First-principles data

Q: What does DFT (PBE) give for SrPbNi4O6 in Cmmm?
A: The volume per atom is 13.8 Å^3/atom.

Q: What does LAK give for Ba2SnTiO6 in Fm-3m?
A: The volume per atom is 13.8 Å^3/atom.

Task: estimate the SevenNet-0+D3(BJ) (machine-learned potential) result for SiWO5 in I4mm.
Answer: volume per atom 15.1 Å^3/atom

Q: What does PET-OMat-S (machine-learned potential) give for LiMg2 in P6_3/mmc ([0001] axis strained uniaxially by +2%)?
A: The volume per atom is 21.9 Å^3/atom.

Experimentally, unstrained InGaO3 (P63/mmc) has a volume of 11.42 Å³/atom (diffraction).
Q: What does PET-MAD-S 1.6 (machine-learned potential) give for InGaO3 in R-3 (+1.2% biaxial strain in the (0001) plane)?
A: The volume per atom is 11.3 Å^3/atom.

Q: What does DFT (PBEsol) give for GeBiSbTe4 in R3m (+1% biaxial strain parallel to (0001))?
A: The volume per atom is 30.0 Å^3/atom.

In experiments on unstrained AgAl (R-3m), the volume is 17.18 Å³/atom (diffraction).
Task: estimate the PET-MAD-S 1.6 (machine-learned potential) result for AgAl in P-6m2 (+0.8% biaxial strain parallel to (0001)).
Answer: volume per atom 16.7 Å^3/atom

Task: estimate the DFT (PBEsol) result for Li2BC2 in I4/mmm.
Answer: volume per atom 9.5 Å^3/atom